Simulation summary

When Sr₂HfTiO₆ in No. 25 (under +1.5% shear between [010] and [100]) is calculated with SCAN, the average electron effective mass is 1.56 m₀.
When Cd2Zn2S3Se in P3m1 is calculated with PET-OMAD-S (machine-learned potential), the elastic stiffness c44 is 19.21 GPa.
When ZnC₂S₄ in No. 14 (uniaxial [001] strain of -0.5%) is calculated with rev-vdW-DF2, the density of states N(E) averaged over approximately EF ± 0.4 eV is 0.273 states/eV per atom, the E_strain is 0.082 meV atom⁻¹ and the σ (uniaxial, tension positive) is -0.138 GPa.
We ran PET-OMat-S (machine-learned potential) on Al₆NAs₅ in No. 156 (remark: doubtful: the cell is unstable against strain in DFT) and found that its elastic stiffness c11 is 1.55 GPa, its elastic stiffness c12 is 172.6 GPa, its elastic stiffness c13 is 37.60 GPa, its elastic stiffness c33 is 161.1 GPa and its elastic stiffness c44 is 22.61 GPa.
We ran DFT-PBEsol on PdCoOS in No. 160 (uniaxial [0001] strain of +1.2%) (remark: doubtful) and found that its density of states N(E) averaged over approximately EF ± 0.2 eV is 0.443 states/eV per atom.
When Na₄Au₃ in No. 65 (-0.5% isotropic strain within the (001) plane) is calculated with DFT-PBEsol, the density of states N(E) averaged over approximately EF ± 0.2 eV is 0.255 states/eV per atom, the E_strain is 0.309 meV atom⁻¹ and the average in-plane stress (tensile positive) is -0.447 GPa.
We ran DFT-r2SCAN on Ag₂La₂Si₃O₁₀ in No. 139 (constrained to the Na₂La₂Si₃O₁₀ lattice) and found that its calculated smallest valence-to-conduction band gap at the same k-point is 2.379 eV.
When WSiC2 in Pm is calculated with PW91, the density of states N(E) averaged over approximately EF ± 0.4 eV is 0.362 states/eV per atom.
We ran GFN1-xTB (tight binding) on B1 SiC (remark: without LO-TO splitting) and found that its highest optical phonon frequency at Γ is 300 cm^-1. As measured, SiC (3-layer polytype, F-43m) has a highest zone-centre phonon of 795 cm⁻¹ (Raman).
We ran PBE+D3(BJ) on InAlAsBi in R3m and found that its lowest ω_opt(Γ) (< 0 if imaginary) is 35.18 cm^-1.
When InC in No. 225 is calculated with DFT-PBEsol, the formation energy from the elements is 1.4 eV atom⁻¹.
When Mg₃Zn₂CdSe₆ in No. 157 is calculated with PBEsol+U, the elastic Debye temperature θD is 229.9 K.
We ran MS2 on Cs₂SnBrClI₄ in No. 107 and found that its average electron effective mass is 0.36 m₀.
We ran DFT-PBEsol on LaTiAl₂O₆ in No. 155 (under 7.5 GPa) and found that its density of states N(E) averaged over approximately EF ± 0.2 eV is 0.274 states/eV per atom, its degree of spin polarisation around EF is 100 % and its largest on-site spin moment is 0.911 μB.
We ran CHGNet 0.3.0 (machine-learned potential) on AsFeO₃ in No. 160 (under +4.5% shear between [11̄00] and [0001]) and found that its E_strain is 0.928 meV atom⁻¹ and its shear component of the stress tensor is 0.567 GPa.
When MgHgZn3Se5 in R3m is calculated with DFT-PBE, the directionally averaged hole effective mass (harmonic mean) is 0.188 m₀.
We ran r²SCAN+rVV10 on Ge₂BiGaS₅ in No. 156 and found that its formation energy from the elements is -0.4 eV atom⁻¹.
When HfWO₅ in No. 31 is calculated with DFT-PBEsol, the formation energy from the elements is -2.7 eV atom⁻¹.
We ran DFT-PBEsol on HfZr₂TiO₈ in No. 25 (under 3 GPa) and found that its volume is 10 A^3/atom.
We ran DFT-r2SCAN on BaMgOS in Cmcm and found that its formation energy from the elements is -2.5 eV atom⁻¹.
When CoCuAl₃ in No. 107 (+2% isotropic strain within the (001) plane) is calculated with DFT-PBE, the density of states N(E) averaged over approximately EF ± 0.2 eV is 0.401 states/eV per atom and the average in-plane stress (tensile positive) is 1.949 GPa.
We ran DFT (LDA) on AuAlNI in No. 160 (remark: doubtful: it relaxed to a cell whose proportions differ from the given one's by over 8%) and found that its density of states N(E) averaged over approximately EF ± 0.2 eV is 0.408 states/eV per atom and its Fermi velocity averaged over the Fermi surface is 5.568 10⁵ m/s.
When ordered Si₀.₅Ge₀.₂₅Sn₀.₂₅ in No. 51 (uniaxial [100] strain of -0.8%) is calculated with DFT (LDA), the density of states N(E) averaged over approximately EF ± 0.2 eV is 0.135 states/eV per atom, the E_strain is 0.570 meV atom⁻¹ and the σ (uniaxial, tension positive) is -0.721 GPa.
We ran PBE0@PBE on LaLuAl₂O₆ in No. 44 and found that its calculated smallest valence-to-conduction band gap at the same k-point is 7.108 eV.